compound & symmetry & case & measured & method & remark & result \\
\hline
HfGeSi2O8 & Imm2 & +2% biaxial strain in the (001) plane & - & PET-MAD-S 1.6+D3(BJ) (machine-learned potential) & - & volume 9.6 Å³/atom \\
Gd2Fe12Co3Al2 & R-3m & - & - & PBE+U & - & lattice constant a 8.436 Å; lattice constant c 12.58 Å \\
K2NiF4-type barium orthostannate & - & -3.6% biaxial strain in (001), no Poisson relaxation & - & DFT-PBE & - & lowest optical phonon at the zone centre (negative if imaginary) 99.76 cm⁻¹ \\
Pb3Ge5 & P3m1 & - & - & DFT (LDA) & - & density of states within about 0.2 eV of the Fermi level 0.326 states/eV per atom \\
MgCd3Se4 & Amm2 & under uniaxial strain of +3% in the [100] direction, other dimensions fixed & - & HSE06@PBE & - & calculated smallest direct gap 1.563 eV \\
Zr2CN & R-3m & - & - & SevenNet-l3i5 (machine-learned potential) & - & volume 12.7 Å³/atom \\
HfZrTiN3 & Imm2 & (001) biaxial strain, ε = -0.75% & - & PET-MAD-S 1.6 (machine-learned potential) & - & volume 11.1 Å³/atom \\
Al2SeS & P-6m2 & - & - & r²SCAN+rVV10 & doubtful: it includes the strain energy of another functional's geometry & formation energy -0.93 eV/atom \\
alpha-quartz silicon dioxide & - & (0001) biaxial strain, ε = -1% & unstrained SiO2 (P3121): volume = 12.58 Å³/atom (diffraction) & DFT-PBEsol & - & volume 12.6 Å³/atom \\
Ta2VMn & P2/m & - & - & DFT (LDA) & - & density of states within about 0.2 eV of the Fermi level 0.901 states/eV per atom; mean Fermi velocity 4.056 10⁵ m/s \\
PbGeSSe & R3m & - & - & WC & - & calculated band gap 0.17 eV \\
Cd3ZnS2Se2 & Pm & - & - & DFT-PBEsol & - & volume 25.0 Å³/atom \\
MnP-type IrSi & Pnma & - & volume = 13.99 Å³/atom (diffraction) & DFT (LDA) & - & volume 13.8 Å³/atom \\
ZnTiFeO4 & P4122 & - & - & PBE+U & - & largest spin moment on one atom 3.720 μB \\
PtNi3Pb4 & R3m & - & - & LDA (VWN) & - & density of states within about 0.2 eV of the Fermi level 0.535 states/eV per atom \\
WMoSe4 & - & atomically thin sheet, -1% in-plane biaxial strain & - & Stillinger-Weber (force field) & - & energy relative to the unstrained cell 2.896 meV/atom; mean in-plane stress, positive in tension -1.510 N/m \\